zinc-blende gallium mononitride / optB88-vdW / volume 11.9 Å³ per atom; vs observed: GaN (P63mc): volume = 11.52 Å³/atom (diffraction)
TaVC₂ (space group P4/mmm) / SCAN / volume 10.1 Å³ per atom
Ta2AsP (space group Imm2), -0.5% biaxial strain in the (001) plane / PET-OMat-S (machine-learned potential) / volume 16.7 Å³ per atom
TaPtNi₂Si₄ (space group Pm) / GGA-PBEsol / volume 13.4 Å³ per atom
HfFeCo3Ni3 (space group P4mm) / PET-OMat-S (machine-learned potential) / volume 12.0 Å³ per atom
Ge₂NF (space group Pmn2₁) / DFT-LDA / volume 13.6 Å³ per atom
ordered PbS₀.₂Te₀.₈ (space group I4/mmm), at 0.5 GPa / GFN1-xTB (tight binding) / volume 28.6 Å³ per atom
diamond cubic Si (space group Fd-3m) / DFT-LDA / volume 19.9 Å³ per atom; vs observed: volume = 20.02 Å³/atom (diffraction)